Experimentally, unstrained CuGaO2 (R-3m) has a volume of 11.32 Å³/atom (diffraction). With rev-vdW-DF2, we obtain for copper(I) gallium oxide (CuGaO₂) [Cmc2₁] (biaxially strained by +1.5% in the (001) plane) a volume of 12 Å³ per atom.
Calculations on Zn₂Sn₃O₈ [C2/m] (at 1.5 gigapascals) with PBEsol yield a volume of 12 Å³ per atom.
With r2SCAN, we obtain for ordered Sn₀.₂₅Ge₀.₇₅O₂ [P2] (uniaxially strained by +2% along [001]) a volume of 10 Å³ per atom.
Measurements on unstrained CuSe (P63/mmc) find a volume of 19.31 Å³/atom (diffraction). Calculations on hexagonal cupric selenide (biaxially strained by +1% in the (0001) plane) with PBEsol yield a volume of 20 Å³ per atom.
With SevenNet-0 (machine-learned potential), we obtain for SnGeSi₄N₈ [Pm] (uniaxially strained by +1.5% along [001]) a volume of 12 Å³ per atom.
Experimentally, HgIn (R-3m) has a volume of 24.34 Å³/atom (diffraction). With PET-OMAD-S (machine-learned potential), we obtain for HgIn [R3̄m] a volume of 25 Å³ per atom.
Calculations on rubidium tetrachloropalladate(II) (Rb₂PdCl₄) [P4/mmm] (biaxially strained by +2.4% in the (001) plane) with PBE yield a volume of 35 Å³ per atom.
With PET-MAD-S 1.6 (machine-learned potential), we obtain for In₄GaAlP₆ [Cm] (uniaxially strained by -3% along [100]) a volume of 24 Å³ per atom.
When unstrained BP (F-43m) is measured, the volume is 11.77 Å³/atom (diffraction). With PET-OMAD-S (machine-learned potential), we obtain for cubic boron monophosphide (biaxially strained by -4.5% in the (111) plane) a volume of 11 Å³ per atom.
Calculations on Cs2LiCoF6 [R-3m] with SevenNet-0 (machine-learned potential) yield a volume of 16 Å³ per atom.
With WC, we obtain for CaMg₄Y [P6̄m2] (biaxially strained by -0.8% in the (0001) plane) a volume of 26 Å³ per atom.
With PBE, we obtain for Al₅P₂As₂Sb [I4̄m2] a volume of 24 Å³ per atom.